## ilmenite-type ZnTiO3 [R-3], (10-11) surface, 8.4 Å film
hybrid DFT (HSE06) results
calculated smallest valence-to-conduction band gap at the same k-point: 4.458 eV
experiment: bulk ZnTiO3 (R-3): band gap 3.06 eV

## ZnMn2Se4 [I41/amd], Cu replacing Zn, substituted fraction x = 1/4
SCAN results
remark: doubtful: it includes the strain energy of another functional's geometry
substitution energy E_sub: 0.74 eV

## wurtzite CdSe(11-20) surface [P63mc], film thickness 8.6 Å
revTPSS results
ionization potential (IP): 5.89 eV
experiment: CdSe (P63mc): ionisation energy 6.62 eV (photoemission)

## ordered Si0.5Ge0.5 [I-4m2], neutral Si vacancy defect (next to 4 Si), -0.8% biaxial strain in the (001) plane, 30-atom supercell
DFT-PBEsol results
average outward displacement of the defect's nearest neighbors: -0.470 Å
maximum atomic displacement in the host lattice: 0.480 Å

## Hf3ZrO8 [I-42m]
MS2 results
calculated largest eigenvalue gap in the neighborhood of the Fermi level: 4.709 eV
calculated occupied-unoccupied gap: 4.709 eV

## TlBS3 [P21/c]
DFT (LDA) results
calculated E_gap: 1.45 eV

## CdSbS2Br [C2/m], neutral Sb vacancy defect, 30-atom simulation cell, with respect to the elemental phases
DFT (LDA) results
defect formation energy: 3.51 eV

## RuNi2Si6 [I4/mmm]
PET-OMat-S (machine-learned potential) results
min. optical phonon freq. at Γ (imag. as negative): 96.38 cm-1

## LaIrSi3 [I4mm], (100) surface, 6.4 Å film
DFT (r2SCAN) results
remark: doubtful: it includes the strain energy of another functional's geometry
surface energy per unit area: 1.32 J/m2

## Pb, film with its surfaces parallel to the (001) planes, thickness: approx. 7 Å
DFT-PBEsol results
density of states within about 0.2 eV of the Fermi energy: 0.808 states/eV per atom

## C11b Cr2Al [I4/mmm]
DFT-PBEsol results
enthalpy of formation: -0.12 eV atom⁻¹
experiment: formation enthalpy -32.7 kJ/mol (C11)

## 1T-HfSe2 [P-3m1], atomically thin sheet, 2 monolayers
PBE+D3(BJ) results
calculated smallest valence-to-conduction band gap at the same k-point: 1.416 eV
experiment: bulk HfSe2 (1T, P-3m1): smallest direct gap 2.02 eV (reflectivity)

## alpha-W
revPBE results
density of states within about 0.2 eV of the Fermi energy: 0.443 states/eV per atom
average band velocity magnitude at EF: 8.260 10⁵ m/s

## NiFe(11-20) surface [P-6m2], film thickness 8.6 Å
r²SCAN+rVV10 results
density of states within about 0.2 eV of the Fermi energy: 0.614 states/eV per atom
degree of spin polarisation around EF: -66.77 %
highest spin moment of any atom: 3.147 μB

## L12 ScPt3(111) surface, film thickness 6.9 Å
DFT (r2SCAN) results
WF: 4.89 eV

## ordered Sc0.25Al0.75N [Pmm2], neutral Sc vacancy defect, 32-atom simulation cell, with respect to the elemental phases
MACE-MPA-0 (machine-learned potential) results
defect formation energy: 8.13 eV